Calculated properties

PBEsol run on monoclinic AlTlIn2SbAs3 (Cm) finished: formation enthalpy = -0.11 eV per atom
r2SCAN run on orthorhombic MnCoIr intermetallic (Imma) (remark: not the ground state; doubtful: it includes the strain energy of another functional's geometry) finished: formation enthalpy = -0.06 eV per atom
LDA run on LiMo3Te6 (P-3m1) (remark: doubtful: it includes the strain energy of another functional's geometry) finished: formation enthalpy = -0.18 eV per atom
PET-OMat-S (machine-learned potential) run on monoclinic cadmium mercury selenide CdHg5Se6 (Pm) finished: formation enthalpy = -0.26 eV per atom
PBEsol run on tetragonal cobalt germanide CoGe2 (I4/mmm) finished: formation enthalpy = 0.12 eV per atom
PBEsol run on cubic MgHgBi intermetallic (F-43m) finished: formation enthalpy = -0.04 eV per atom
PBEsol run on orthorhombic HGaO2 (Pnnm) finished: formation enthalpy = -1.65 eV per atom [experiment: HGaO2 (Pnma): formation enthalpy = -705.1 kJ/mol (powder, from solubility measurements and heat-capacity entropy)]
SCAN run on tetragonal GeBiSbS4 (I-4m2) (remark: doubtful: it includes the strain energy of another functional's geometry) finished: formation enthalpy = -0.16 eV per atom